Simulation summary

## monoclinic TiHfPbCaO<sub>6</sub> (Pm), at 12 GPa
LAK results
remark: doubtful: the cells may differ in a second way, such as a distortion that only some of them made, so their differences needn't come from the stated change
mean atomic volume: 12.3 Å^3/atom

## GaAl3As3Sb (Imm2)
GFN1-xTB (tight binding) results
mean atomic volume: 22.9 Å^3/atom

## C (Fd-3m), +1% biaxial strain in the (110) plane
PET-OMat-S+D3(BJ) (machine-learned potential) results
mean atomic volume: 5.7 Å^3/atom
experimental value: unstrained C (Fd-3m): volume 5.67 Å³/atom (diffraction)

## rhombohedral Al<sub>2</sub>AsSb (R3m), -1.5% biaxial strain in the (0001) plane
MACE-MPA-0 (machine-learned potential) results
mean atomic volume: 25.8 Å^3/atom

## rhombohedral Sn<sub>2</sub>STe (R-3m)
DFT-PBEsol results
mean atomic volume: 27.1 Å^3/atom

## cubic PbCr<sub>3</sub> (Pm-3n)
DFT-PBEsol results
remark: doubtful
mean atomic volume: 13.9 Å^3/atom

## Pd6GeSi2 (P-62m), +1% biaxial strain in the (0001) plane
DFT-PBEsol results
mean atomic volume: 14.2 Å^3/atom

## Cu2CdSnTe4 (I-42m)
DFT (LDA) results
mean atomic volume: 29.0 Å^3/atom